Computed values

formula & symmetry & system & method & result & lab value \\
\hline
Al$_2$Sr$_2$O$_5$ & No. 71 & - & LDA & hole mass (harmonic mean over directions) 1.620 m_e & - \\
CrW$_2$Te$_4$Se$_2$ & No. 156 & spins ferromagnetic & rev-vdW-DF2 & density of states within about 0.4 eV of the Fermi level 0.428 states/eV per atom; spin polarisation near the Fermi level 28.37 %; largest spin moment on one atom 2.352 μB & - \\
SnS$_2$O$_8$ & No. 12 & - & DD-RSH-CAM & calculated smallest direct gap 7.446 eV & - \\
SnSe$_2$ & No. 166 & - & TASK & calculated smallest direct gap 1.484 eV & SnSe2 (P-3m1): smallest direct gap 1.62 eV (optical measurement) \\
LiMgPtPb & F-43m & - & HSE06 & bulk modulus 80 GPa & - \\
MgHg2ZnTe4 & Pmm2 & - & PBEsol & formation energy -0.36 eV per atom & - \\
Bi2SO5 & P1 & - & PBEsol & volume 14.0 Å³ per atom & - \\
MnAg$_2$MgO$_4$ & No. 10 & - & r2SCAN & volume 11.8 Å³ per atom & - \\
PtWS$_3$Se & No. 156 & - & r²SCAN+rVV10 & elastic constant C33 35.44 GPa; elastic constant C44 17.38 GPa; Poisson's ratio (Hill average) 0.228 & - \\
InAgTe$_2$ & No. 156 & - & r2SCAN & lowest optical phonon at the zone centre (negative if imaginary) 23.87 cm⁻¹ & - \\
HgK$_2$SiSe$_4$ & No. 121 & - & MACE-MPA-0+D3(BJ) (machine-learned potential) & lowest optical phonon at the zone centre (negative if imaginary) 29.90 cm⁻¹ & - \\
Ni$_3$PdFeTi$_3$ & No. 99 & on the lattice of Mn3FePdNi3 & HSE06 & density of states within about 0.2 eV of the Fermi level 0.474 states/eV per atom; spin polarisation near the Fermi level 11.88 %; largest spin moment on one atom 3.379 μB & - \\